* ZnIn6GeN8 (Pm): HSE06 computed widest band gap in the vicinity of the Fermi level 0.888 eV, computed E$_{LUMO}$ − E$_{HOMO}$ 0.888 eV
* BaO$_6$PbZr$_2$ (Cm, No. 8), neutral oxygen vacancy (site 3 of 4), 30-atom cell: LC-ωPBE (remark: doubtful) computed widest band gap in the vicinity of the Fermi level 6.408 eV
* Au$_3$Bi$_2$FrRb$_2$ (R$\bar{3}$m, No. 166): HSE06 computed widest band gap in the vicinity of the Fermi level 1.469 eV, computed E$_{LUMO}$ − E$_{HOMO}$ 1.469 eV
* CdMg$_3$O$_7$Zn$_3$ (Cm, No. 8), neutral zinc vacancy (site 3 of 3), 28-atom cell: r2SCAN computed widest band gap in the vicinity of the Fermi level 1.316 eV, computed E$_{LUMO}$ − E$_{HOMO}$ 0.069 eV
* GeIrMnTi (F$\bar{4}$3m, No. 216), neutral titanium vacancy, 32-atom cell: HSE06 computed widest band gap in the vicinity of the Fermi level 0.658 eV, computed E$_{LUMO}$ − E$_{HOMO}$ 0.658 eV
* copper(I) tetracyanoborate (CuBC$_4$N$_4$) (P$\bar{4}$3m, No. 215): DD-r2SCANH computed widest band gap in the vicinity of the Fermi level 6.398 eV, computed E$_{LUMO}$ − E$_{HOMO}$ 6.398 eV
* F$_4$O$_2$Rb$_2$Te (I4/m, No. 87), cesium on the rubidium site, 1 in 8: HSE06 computed widest band gap in the vicinity of the Fermi level 5.392 eV, computed E$_{LUMO}$ − E$_{HOMO}$ 5.392 eV
* Hg$_3$MgS$_6$Zn$_2$ (Cm, No. 8), selenium on the sulfur site (next to 2 Hg and 2 Zn), 1 in 18: HSE06 computed widest band gap in the vicinity of the Fermi level 1.776 eV, computed E$_{LUMO}$ − E$_{HOMO}$ 1.776 eV
* ordered In$_{0.25}$Al$_{0.75}$P (Cm, No. 8): HSE06 computed widest band gap in the vicinity of the Fermi level 2.406 eV, computed E$_{LUMO}$ − E$_{HOMO}$ 2.406 eV
* monoclinic Gd2O3 (C2/m), Sc substituting for Gd (site 1 of 3), 16.7% Sc: HSE06 computed widest band gap in the vicinity of the Fermi level 5.071 eV, computed E$_{LUMO}$ − E$_{HOMO}$ 5.071 eV, net spin magnetization integrated over the cell 35 μ_B, maximum atom-resolved spin moment 6.932 μ_B [measured: Gd2O3 (C2/m): optical gap = 5.1 eV (roughly, at an unstated temperature, by electron energy-loss spectroscopy, on a thinned polycrystal)]
* CdI$_3$ (C2, No. 5), neutral cadmium vacancy, 32-atom cell: DD-r2SCANH computed widest band gap in the vicinity of the Fermi level 2.276 eV, computed E$_{LUMO}$ − E$_{HOMO}$ 2.276 eV
* Zn3MoN4 (Pmn21), W substituting for Mo, 1 in 4: HISS+SOC computed widest band gap in the vicinity of the Fermi level 4.038 eV, computed E$_{LUMO}$ − E$_{HOMO}$ 4.038 eV
* K18Ba18Sb17Te (R3m): PBEsol computed widest band gap in the vicinity of the Fermi level 0.575 eV, computed E$_{LUMO}$ − E$_{HOMO}$ 0.000 eV
* cubic strontium titanate, molybdenum on the titanium site, 1 in 8: r2SCAN+rVV10 (remark: doubtful: the moment doesn't fit the electron count, so bands are partly filled on this k-mesh) computed widest band gap in the vicinity of the Fermi level 1.694 eV, computed E$_{LUMO}$ − E$_{HOMO}$ 0.000 eV [measured: undoped SrTiO3 (Pm-3m): band gap = 3.2 eV (powder, photoelectrochemical photocurrent spectrum)]
* BaI$_4$O$_{12}$Pd (P1, No. 1): HSEsol computed widest band gap in the vicinity of the Fermi level 3.855 eV, computed E$_{LUMO}$ − E$_{HOMO}$ 3.855 eV [measured: band gap = 1.97 eV (UV-vis diffuse reflectance)]
* Be2CdZn2Se5 (R3m): HSE06 computed widest band gap in the vicinity of the Fermi level 2.415 eV, computed E$_{LUMO}$ − E$_{HOMO}$ 2.415 eV